cubic Mn3CuC in Pm-3m, cubic by r²SCAN => largest atom-resolved magnetic moment 3.10 Bohr magnetons, magnetisation μ_0M 0.00 T, absolute spin polarisation at the Fermi level 0.0 %, E(lowest non-FM order) − E(FM) -5 meV per magnetic atom
orthorhombic Fe3VO6 in Pna21, orthorhombic by r2SCAN+U => largest atom-resolved magnetic moment 3.87 Bohr magnetons, magnetisation μ_0M 0.33 T, E(lowest non-FM order) − E(FM) -192 meV per magnetic atom
cubic LiNbCo2H6 in Fm-3m, cubic by r²SCAN => largest atom-resolved magnetic moment 0.59 Bohr magnetons, magnetisation μ_0M 0.22 T, absolute spin polarisation at the Fermi level 54 %, E(lowest non-FM order) − E(FM) 16 meV per magnetic atom
Cu3FeO4 in P21/m by r²SCAN => largest atom-resolved magnetic moment 3.77 Bohr magnetons, magnetisation μ_0M 0.00 T, E(lowest non-FM order) − E(FM) -28 meV per magnetic atom
R-phase TiNi in P-3, trigonal by r²SCAN (remark: the magnetic order is undecided) => largest atom-resolved magnetic moment 0.34 Bohr magnetons, magnetisation μ_0M 0.00 T, absolute spin polarisation at the Fermi level 0.0 %, E(lowest non-FM order) − E(FM) -3 meV per magnetic atom
trigonal K2Fe2Cr3O9 in P-3m1, trigonal by r2SCAN+U => largest atom-resolved magnetic moment 3.67 Bohr magnetons, magnetisation μ_0M 0.00 T, absolute spin polarisation at the Fermi level 0.0 %, E(lowest non-FM order) − E(FM) -109 meV per magnetic atom
cubic TlFeF6 in Fm-3m, cubic by r²SCAN => largest atom-resolved magnetic moment 3.99 Bohr magnetons, magnetisation μ_0M 0.00 T, E(lowest non-FM order) − E(FM) -41 meV per magnetic atom
monoclinic Cr2TiSe4 in C2/m, monoclinic by r²SCAN => largest atom-resolved magnetic moment 3.16 Bohr magnetons, magnetisation μ_0M 0.66 T, absolute spin polarisation at the Fermi level 100 %, E(lowest non-FM order) − E(FM) 26 meV per magnetic atom
tetragonal Mn2NiCuSb2 in P-4m2, tetragonal by GGA-PBE => largest atom-resolved magnetic moment 3.84 Bohr magnetons, magnetisation μ_0M 0.94 T, absolute spin polarisation at the Fermi level 5 %, E(lowest non-FM order) − E(FM) 47 meV per magnetic atom
monoclinic BiNi3O6 in C2/m, monoclinic by r2SCAN+rVV10 => largest atom-resolved magnetic moment 1.08 Bohr magnetons, magnetisation μ_0M 0.30 T, E(lowest non-FM order) − E(FM) 18 meV per magnetic atom
EuPd2 in Fd-3m by r²SCAN => largest atom-resolved magnetic moment 6.87 Bohr magnetons, magnetisation μ_0M 1.41 T, absolute spin polarisation at the Fermi level 80 %, E(lowest non-FM order) − E(FM) 32 meV per magnetic atom [experiment: ordered moment 7 μB (single crystal, for Eu, magnetization), net moment 2.33 μB/atom (by magnetisation measurements, on a single crystal)]
Cu2CrF9 in P-3c1 by r2SCAN+U => largest atom-resolved magnetic moment 2.18 Bohr magnetons, magnetisation μ_0M 0.00 T